DFT results

Formula & Space group & System & Theory & Remark & Result & observed \\
\hline
LiCuFeF$_6$ & No. 102 & - & PBE+U & - & unit-cell edge length a 4.660 Å; lattice parameter c 9.455 Å & - \\
AlGaS3 & R32 & - & LDA & - & Debye temperature derived from elastic moduli 454.1 K & - \\
Ca$_2$Zn$_3$O$_5$ & No. 71 & pressure: 16 GPa & PBE & - & mean atomic volume 11.0 Å³/atom & - \\
Ba$_2$ZrNbO$_6$ & No. 123 & - & PBEsol & - & formation energy from the elements -3.20 eV atom⁻¹ & - \\
Al5P2As3 & R3m & on the lattice of Ga5P2As3 & PBEsol & - & electron effective mass 0.32 m_0 & - \\
Rb4TiPtBr12 & P-3m1 & -1.6% biaxial strain in the (0001) plane & CHGNet 0.3.0+D3(BJ) (machine-learned potential) & - & total energy per atom referenced to zero strain 1.517 meV atom⁻¹; half-trace of the in-plane stress tensor (compression negative) -0.550 GPa & - \\
Ir2Co3Ni & C2/m & +1.2% uniaxial strain along [001] & PBE & - & N(E) within ~0.2 eV of E$_F$ 1.285 states/eV per atom; spin polarisation near the Fermi level -20.40 %; maximum atom-resolved spin moment 1.659 Bohr magnetons & - \\
NbAl & No. 65 & - & revPBE & - & N(E) within ~0.2 eV of E$_F$ 0.478 states/eV per atom; mean carrier speed at the Fermi energy 5.161 10⁵ m/s & - \\
LiCrTiO4 & Imma & - & PBEsol & - & maximum atom-resolved spin moment 2.569 Bohr magnetons & - \\
CuPt-ordered InGaAs2 & R3m & +0.8% biaxial strain in the (0001) plane & PBE & without LO-TO splitting & highest phonon wavenumber at q = 0 (without LO–TO splitting) 233 cm^-1 & - \\
Al$_6$Ga$_2$P$_7$N & No. 8 & strained +3% in shear between [001] and [010] & PBE & doubtful: the result may have an error that comes from the set-up or the analysis & maximum first-shell bond length around aluminum 2.366 Å & - \\
Co$_3$Ni$_2$Si$_{10}$ & No. 12 & +3% uniaxial strain parallel to [010] & MACE-MPA-0 (machine-learned potential) & - & mean atomic volume 13.3 Å³/atom & - \\
Sr$_2$Cl$_2$BrI & No. 160 & - & PBEsol & - & harmonic mean of the directional hole effective masses 1.509 m_0 & - \\
wurtzite GaN & - & +1% (0001) biaxial strain, out-of-plane dimension fixed & HSE06@PBE & - & theoretical minimum direct energy gap 3.058 eV & unstrained GaN (2H, P63mc): band gap 3.39 eV (direct) \\
ScBP2 & P-3m1 & - & optB88-vdW & - & theoretical band gap 0.00 eV & - \\
ordered Mo$_{0.5}$W$_{0.5}$S$_2$ & No. 12 & - & PBE & - & theoretical minimum direct energy gap 1.567 eV & Mo0.5W0.5S2 (alloy, P63/mmc): smallest direct gap 1.85 eV (photoluminescence) \\